Computed values

Compound; Symmetry; System; Method; Remark; Result; expt.
NaCaLaBr6; P3; -; HSE06+BSE; doubtful; "binding energy of the lowest direct exciton 0.918 eV; energy of the lowest bright exciton 4.225 eV; refractive index at 589 nm with excitons 2.129"; -
rhombohedral KAsF6; R-3; ε = +3% along [0001], all other strain components zero; HSE06+BSE; -; "binding energy of the lowest direct exciton 3.657 eV; energy of the lowest bright exciton 5.676 eV; refractive index at 589 nm with excitons 1.467"; -
MgCdV2O7; C2; -; G0W0+BSE; -; "binding energy of the lowest direct exciton 1.650 eV; energy of the lowest bright exciton 3.746 eV; refractive index at 589 nm with excitons 2.070"; -
cubic TiMg6O8; Fm-3m; -1.5% [001] uniaxial strain; HSE06+BSE; -; "binding energy of the lowest direct exciton 1.862 eV; energy of the lowest bright exciton 3.870 eV; refractive index at 589 nm with excitons 1.899"; -
monoclinic AuKO2; C2/m; -; HSE06+BSE; -; binding energy of the lowest direct exciton 2.039 eV; -
cubic RbCs2AsF6; Fm-3m; -0.8% [110] uniaxial strain; HSE06+BSE; -; "binding energy of the lowest direct exciton 1.437 eV; energy of the lowest bright exciton 4.380 eV; refractive index at 589 nm with excitons 1.667"; -
orthorhombic SnO2; Ama2; -; HSE06+BSE; -; "binding energy of the lowest direct exciton 1.080 eV; energy of the lowest bright exciton 2.938 eV; refractive index at 589 nm with excitons 1.926"; SnO2 (P42/mnm): exciton binding 0.03 eV (from the exciton spectra), refractive index 2 (at 589 nm)
thortveitite-type Sc2Si2O7; -; -; G0W0+BSE; -; "binding energy of the lowest direct exciton 1.167 eV; energy of the lowest bright exciton 6.681 eV; refractive index at 589 nm with excitons 1.844"; refractive index 1.756 (thortveitite, single crystal, at 589 nm, least principal value)
h-BN; P6_3/mmc; +1% [11-20] uniaxial strain; HSE06+BSE; -; "binding energy of the lowest direct exciton 0.785 eV; energy of the lowest bright exciton 5.171 eV; refractive index at 589 nm with excitons 2.191"; "unstrained BN (hBN, P63/mmc): exciton binding energy 149 meV (single crystal, optical absorption and cathodoluminescence); unstrained BN (hexagonal, P63/mmc): refractive index 1.8"
CuBC4N4; P-43m; -2.4% biaxial strain in the (001) plane, other dimensions held; G0W0+BSE; -; "binding energy of the lowest direct exciton 1.509 eV; energy of the lowest bright exciton 3.928 eV; refractive index at 589 nm with excitons 1.942"; -
monoclinic ZnCN2; C2/m; -; G0W0+BSE; -; "binding energy of the lowest direct exciton 0.497 eV; refractive index at 589 nm with excitons 2.163"; -
rhombohedral LaK2RbCl6; R3; ε = +4.5% along [0001], all other strain components zero; HSE06+BSE; doubtful; "binding energy of the lowest direct exciton 2.411 eV; energy of the lowest bright exciton 5.005 eV; refractive index at 589 nm with excitons 1.676"; -
tetragonal WCaO4; I4_1/a; -; HSE06+BSE; -; "binding energy of the lowest direct exciton 1.419 eV; energy of the lowest bright exciton 4.477 eV; refractive index at 589 nm with excitons 2.058"; refractive index 1.93 (scheelite, single crystal, at 589 nm, mean of the principal indices)
tetragonal MgNaBN2; I-4m2; ε = -2.25% along [001], all other strain components zero; HSE06+BSE; -; "binding energy of the lowest direct exciton 1.187 eV; energy of the lowest bright exciton 3.435 eV; refractive index at 589 nm with excitons 1.890"; -
tetragonal NOClF4; I4cm; 3 GPa; HSE06+BSE; -; "binding energy of the lowest direct exciton 1.274 eV; energy of the lowest bright exciton 2.622 eV; refractive index at 589 nm with excitons 2.063"; -
tetragonal Sc2Sr3O6; I4/mmm; -; G0W0+BSE; -; "binding energy of the lowest direct exciton 0.722 eV; refractive index at 589 nm with excitons 1.976"; -